| Formula | Symmetry | System | Functional | Remark | Result | lab value |
|---|---|---|---|---|---|---|
| TlAlCO | P63mc | - | DFT-PBEsol | doubtful: the cell is unstable against strain in DFT | single-crystal elastic constant C11 91.19 GPa; single-crystal elastic constant C12 223.5 GPa; single-crystal elastic constant C13 75.64 GPa; single-crystal elastic constant C33 273.7 GPa; single-crystal elastic constant C44 4.31 GPa | - |
| tetragonal InGa2ScN4 | #111 | - | GFN1-xTB (tight binding) | - | average volume per atom 11.9 Å³/atom | - |
| hexagonal Na3Sb | #194 | +0.75% isotropic strain within the (0001) plane | PBE+D3(BJ) | - | E(ε) − E(0) 0.610 meV per atom; mean in-plane stress (negative in compression) 0.461 GPa | - |
| hexagonal ScRuP | #189 | +2% isotropic strain within the (0001) plane | PET-OMAD-S (machine-learned potential) | - | average volume per atom 14.9 Å³/atom | - |
| monoclinic ordered Sn0.5Si0.5O2 | #4 | +3.6% strain along the [100] axis, no transverse cell relaxation | DFT (r2SCAN) | - | mean nearest-neighbour distance 1.736 Å; shortest Si nearest-neighbour distance 1.614 Å; largest Si–ligand distance in the first coordination shell 1.635 Å | - |
| trigonal InGa5PAs5 | #156 | - | DFT-PBE | - | average volume per atom 24.4 Å³/atom | - |
| trigonal W3MoSe6Te2 | #156 | - | GW (G₀W₀@PBE) | - | calculated bandgap 0.91 eV | - |
| orthorhombic SnPbZrNbO6 | #44 | - | DFT-PBEsol | - | average DOS within approximately ±0.2 eV of the Fermi level 0.270 states/eV per atom | - |
| trigonal MoCrC2 | #164 | - | DFT-PBE | - | average volume per atom 9.5 Å³/atom | - |
| Ba2ZrPbO6 | Fm-3m | -2% biaxial strain in the (001) plane | DFT-PBE | - | E(ε) − E(0) 11.16 meV per atom; mean in-plane stress (negative in compression) -5.820 GPa | - |
| orthorhombic ordered WS0.5Se1.5 | #25 | - | r2SCAN+D3(BJ) | - | E − E(Pmn21 ordering) 0.364 meV per atom | - |
| tetragonal RuPdGe | #129 | - | DFT-PBEsol | doubtful | largest single-site spin moment (m_max) 0.264 μ_B | - |
| HfNb3N4 | Imm2 | +1% biaxial strain in the (100) plane | DFT (r2SCAN) | - | lattice parameter a 2.986 Å; lattice constant b 11.21 Å; c-axis length 5.264 Å; ρ_calc 9.678 g cm⁻³; mean nearest-neighbour distance 2.217 Å; shortest Hf nearest-neighbour distance 2.249 Å | - |
| hexagonal WReS2Te2 | #187 | - | DFT (LDA) | - | average DOS within approximately ±0.2 eV of the Fermi level 0.339 states/eV per atom | - |
| hexagonal Y2O3 | #191 | P-62m before relaxation | SevenNet-0 (machine-learned potential) | - | structural energy difference relative to the P-3m1 form 168.3 meV per atom | - |
| monoclinic ordered Hf0.125Ti0.875Si | #6 | - | DFT (r2SCAN) | - | E_f -0.80 eV/atom | - |
| tetragonal Mn4SnSiO8 | #119 | - | DFT (r2SCAN) | - | magnetic moment 0.00 Bohr magnetons per atom | - |
| cubic LaAlO3 | #221 | - | PW91 | - | calculated bandgap 3.58 eV | LaAlO3 (perovskite): band gap = 5.6 eV (d-state bandgap) |
| tetragonal CdSnGe2O4 | #107 | - | DFT (LDA) | - | GH 24.87 GPa; Young's modulus (Voigt–Reuss–Hill average) 67.25 GPa; single-crystal elastic constant C11 108.4 GPa; single-crystal elastic constant C12 105.9 GPa; single-crystal elastic constant C13 37.86 GPa | - |
| hexagonal HfSiO4 | #186 | in the GeSiO4 lattice | DFT-PBEsol | - | calculated bandgap 5.04 eV | unstrained HfSiO4 (amorphous): band gap = 6.0 eV |
| Cd6SSe5 | P3m1 | - | PET-MAD-S 1.6 (machine-learned potential) | - | average volume per atom 28.2 Å³/atom | - |
| monoclinic NaBiV2O7 | #5 | - | PET-OMAD-S (machine-learned potential) | - | average volume per atom 15.0 Å³/atom | - |
| monoclinic ordered Ge0.5Si0.5O2 | #4 | P = 3 GPa | DFT-PBEsol | - | electron band mass 0.51 mₑ | - |
| monoclinic ordered Ga0.25Al0.75N | #6 | +0.75% isotropic strain within the (001) plane | HSE06@PBE | - | calculated bandgap 4.82 eV | Ga0.25Al0.75N (alloy, wurtzite, P63mc): band gap = 5.25 eV (film, 300 K, deep-UV photoluminescence) |